Simulation summary

As measured, bulk Hg1 S1 (P3221) has a band gap of 2.0 eV. When tetragonal Hg1 S1(110) surface (P42/mnm, tetragonal) (12.7-Å-thick slab) is calculated with r2SCAN+D3(BJ), the theoretical band gap is 0.8 eV. When Rh substituting for Si in Pt2Si (I4/mmm) (1 in 8) is calculated with HSE06 hybrid DFT, the density of states N(E) averaged over approximately E_F ± 0.4 eV is 0.356 states/eV per atom. When Mo substituting for Ir in Sr5Ir3O12 (P-62m) (1 in 6) is calculated with r2SCAN+D3(BJ) (remark: doubtful: the cells may be in different spin or electronic states, so their differences needn't come from the stated change), the density of states N(E) averaged over approximately E_F ± 0.4 eV is 0.278 states/eV per atom. We ran HSE06 hybrid DFT on orthorhombic C3 Mg2(001) surface (Pnnm, orthorhombic) (5.6-Å-thick slab) and found that its E_surf is 1.1 J/m^2. When trigonal Bi1 Br6 Cs1 Sr1 (P312, trigonal) is calculated with DFT (PBEsol), the theoretical width of the largest electronic gap close to E_F is 3.604 eV and the theoretical electronic gap between occupied and empty levels is 3.604 eV. When orthorhombic Co1 Cu4 Pt2(010) surface (Immm, orthorhombic) (9.0-Å-thick slab) is calculated with r2SCAN meta-GGA, the E_surf is 1.9 J/m^2. When tetragonal Au1 Co2 Ni5 (I4/mmm, tetragonal) is calculated with PET-OMat-S (machine-learned potential), the volume is 12 Å³/atom. We ran r2SCAN meta-GGA on tetragonal Ge2 In1 La2 (P4/mbm, tetragonal) and found that its elastic stiffness coefficient c33 is 114.7 GPa, its elastic stiffness coefficient c44 is 50.66 GPa, its Hill-averaged Poisson ratio is 0.266, its polycrystalline longitudinal elastic wave velocity v_l is 3.986 km s⁻¹, its polycrystalline shear wave velocity is 2.251 km s⁻¹ and its Debye temperature from elastic constants is 249.8 K. We ran HSE06 hybrid DFT on beta-ZrSi and found that its density of states N(E) averaged over approximately E_F ± 0.2 eV is 0.218 states/eV per atom and its average Fermi velocity is 5.701 10⁵ m/s. When a neutral vacant Te site (next to 3 In and 3 Y) in rhombohedral In3 Te4 Y1 (R-3m, rhombohedral) (32-atom host supercell) is calculated with TM, the density of states N(E) averaged over approximately E_F ± 0.4 eV is 0.324 states/eV per atom. We ran r2SCAN+SOC on Ca substituting for La in La2CuAl6Si4 (R-3m) (1 in 8) and found that its density of states N(E) averaged over approximately E_F ± 0.4 eV is 0.249 states/eV per atom. When a (110) film of YNiCu (about 9 Å thick (on the ordered crystal's own axes)) is calculated with mBEEF, the work function is 3.2 eV. We ran HSE06 hybrid DFT on Pb2CdO2BrCl (P-1) (remark: doubtful: it includes the strain energy of another functional's geometry) and found that its mixing energy relative to Pb2CdO2Cl2 and Pb2CdO2Br2 in the C2/m structure is 0.914 meV/atom. When hexagonal Hg3 Yb1 (P63/mmc, hexagonal) is calculated with r2SCAN meta-GGA, the volume is 24 Å³/atom. When rhombohedral Co6 Nb6 Ta1(10-11) surface (R-3m, rhombohedral) (12.6-Å-thick slab) is calculated with r2SCAN meta-GGA, the theoretical band gap is 0.0 eV. We ran HSE06 hybrid DFT on the (001) surface of Ti2Mo (I4/mmm) (4.7 Å film) (remark: doubtful: it includes the strain energy of another functional's geometry) and found that its E_surf is 1.5 J/m^2. When a neutral Mn-on-Pt antisite defect (next to 1 Mn and 11 Pt) in tetragonal Mn1 Pt8 (I4/mmm, tetragonal) (27-atom host supercell) is calculated with DFT (PBEsol) (remark: doubtful), the total spin moment m_s of the cell is 16.17 μB. When trigonal B1 N2 Sc1(11-20) surface (P3m1, trigonal) (9.1-Å-thick slab) is calculated with HSE06 hybrid DFT, the ionization potential (IP) is 3.0 eV. We ran r2SCAN meta-GGA on a neutral vacant Zn site (site 1 of 5) in tetragonal In1 Sr2 Zn7 (P-4m2, tetragonal) (30-atom host supercell) and found that its density of states N(E) averaged over approximately E_F ± 0.4 eV is 0.461 states/eV per atom. When a neutral vacant Al site (site 1 of 2) in defect chalcopyrite CdAl2S4 (I-4, tetragonal) (35-atom supercell, elemental reference states) is calculated with r2SCAN meta-GGA (remark: doubtful: it includes the strain energy of another functional's geometry), the formation enthalpy is 6.4 eV. We ran PBEsol+DMFT on tetragonal Mn1 Pd8 (I4/mmm, tetragonal) and found that its largest screened d-shell local moment in the paramagnetic phase is 4.132 μB and its maximum instantaneous local moment of a d shell is 4.207 μB. When Mn incorporated on the Si sublattice in beta-Y2Si2O7 (on 1 of 6 sublattice sites) is calculated with DFT (PBEsol), the energy of substitution is 5.1 eV. We ran r2SCAN meta-GGA on a neutral vacant Ta site (site 2 of 2) in orthorhombic C4 Hf1 Ta3 (Cmmm, orthorhombic) (32-atom host supercell) and found that its average outward breathing displacement of the defect's nearest neighbours is 0.052 Å and its largest atomic shift in the host crystal is 0.097 Å. We ran HSE06+D3(BJ) on a neutral H interstitial in ZrNbTe4 (P-3m1) (24-atom cell) and found that its density of states N(E) averaged over approximately E_F ± 0.4 eV is 0.332 states/eV per atom. We ran HSE06 hybrid DFT on trigonal Au2 Cu1 Ni3 Sn6(10-10) surface (P-31m, trigonal) (6.1-Å-thick slab) (remark: doubtful: it includes the strain energy of another functional's geometry) and found that its E_surf is 1.0 J/m^2. When CaPtGa2 (Cmcm) is calculated with r2SCAN meta-GGA, the cell length a is 4.253 Å, the b is 10.24 Å, the c-axis length is 7.011 Å, the ρ_calc is 8.146 g/cm³, the average nearest-neighbour interatomic distance is 2.667 Å and the shortest interatomic contact is 2.593 Å. We ran r2SCAN+SOC on Pb incorporated on the Ag sublattice in a sheet of Ag1 Au1 Cl4 (on 1 of 6 sublattice sites) and found that its work function is 5.9 eV. We ran PBEsol+DMFT on neutral O in an interstitial position in monoclinic F4 K1 Mn1 (P21/c, monoclinic) (24-atom host supercell) and found that its largest screened d-shell local moment in the paramagnetic phase is 3.924 μB and its maximum instantaneous local moment of a d shell is 3.982 μB. We ran r2SCAN meta-GGA on monoclinic Bi1 Sb1 Se5 Sn2(010) surface (Cm, monoclinic) (5.8-Å-thick slab) and found that its electron affinity is 3.5 eV. When a neutral O vacancy (next to 2 In and 1 Tl) in K2TlInO4 (P2/m) (32-atom cell, from the pure elements) is calculated with r2SCAN+D3(BJ)-ATM, the formation enthalpy is 3.6 eV. We ran DFT (PBEsol) on tetragonal Ir8 Mg1 (I4/mmm, tetragonal) and found that its bulk elastic modulus is 314 GPa. We ran r2SCAN meta-GGA on tetragonal Br5 Fr2 Nb1 Se1 (I4mm, tetragonal) and found that its average electron effective mass is 1.72 mₑ.